* W7Al in Im-3m: r2SCAN average volume per atom 15.7 A^3/atom
* KMnCl3 (potassium manganese chloride) in Pm-3m: r2SCAN+U enthalpy of formation -1.89 eV atom⁻¹; vs measured: KMnCl3 (phase not stated): formation enthalpy = -223.4 kcal/mol (298 K, solution calorimetry)
* ScHfCu2 in Fm-3m, (110) surface: r2SCAN surface energy σ 1.59 J/m²
* Na2BaMnV2O8 in P-3: r2SCAN average volume per atom 13.6 A^3/atom
* VRh in Cmmm: r2SCAN density ρ 9.51 g cm⁻³, energy above the convex hull of competing phases -43 meV atom⁻¹, cohesive energy 5.50 eV atom⁻¹, Fermi-level density of states 0.46 per eV per atom
* HgTh2N2S2 in C2/m: r2SCAN+rVV10 net magnetization 0.00 μB per atom
* Ag2PtCl6 in R-3: PBE enthalpy of formation -0.53 eV atom⁻¹; vs measured: Ag2PtCl6 (Fm-3m): formation enthalpy = -527 kJ/mol, or -0.607 eV/atom (single crystal, 298 K)
* NaBaP in P-62m: LAK average volume per atom 28.8 A^3/atom; vs measured: volume = 28.37 Å³/atom (diffraction)
* CoBeP in Pnma: PBE net magnetization 0.04 μB per atom
* Cs2Np2O7 in I4/mmm: r2SCAN max. atomic moment 1.00 μB, saturation magnetization 0.00 T, FM stabilisation energy against the most favourable competing order -25.1 meV per magnetic atom
* YPtSi in P63/mmc: PBE net magnetization 0.00 μB per atom
* BrCl3O in P21: rev-vdW-DF2 density ρ 2.54 g cm⁻³, energy above the convex hull of competing phases 149 meV atom⁻¹
* In6TeO12 in R-3: r2SCAN enthalpy of formation -1.72 eV atom⁻¹
* SrHSeBr in C2/m: optB86b-vdW calculated VBM–CBM gap 3.12 eV
* LiMn2H4 in Fd-3m: r2SCAN density ρ 3.70 g cm⁻³, cohesive energy 2.62 eV atom⁻¹, Fermi-level density of states 0.267 per eV per atom
* Fe6PtAl in R-3m: r2SCAN enthalpy of formation -0.21 eV atom⁻¹
* KNbF6 (potassium hexafluoroniobate) in P-31c, compare: structure: PBEsol against the same structure PBEsol energy relative to the lower-energy structure in its trial report -3 meV atom⁻¹
* LiCrVO4 in Imma: r2SCAN net magnetization 0.00 μB per atom
* Hg3S2F2 in I213: PBE average volume per atom 21.2 A^3/atom; vs measured: volume = 19.26 Å³/atom (diffraction)
* K2C3O4F6 in C2/m: PBE0 net magnetization 0.00 μB per atom
* CsNaH2 in P3121: r2SCAN net magnetization 0.00 μB per atom
* Li2ZnSiSe4 in Pc: r2SCAN me* 0.82 m_e
* fluorite-type copper dialuminide: r2SCAN modulus of elasticity in shear 62 GPa, Young's modulus of elasticity 156 GPa; vs measured: CuAl2 (I4/mcm): shear modulus = 41.4 GPa (4.2 K, ultrasonic pulse-echo); CuAl2 (body-centred tetragonal, I4/mcm): Young's modulus = 105 GPa
* Sr3La2Sn3 in P63/mcm: r2SCAN average volume per atom 37.3 A^3/atom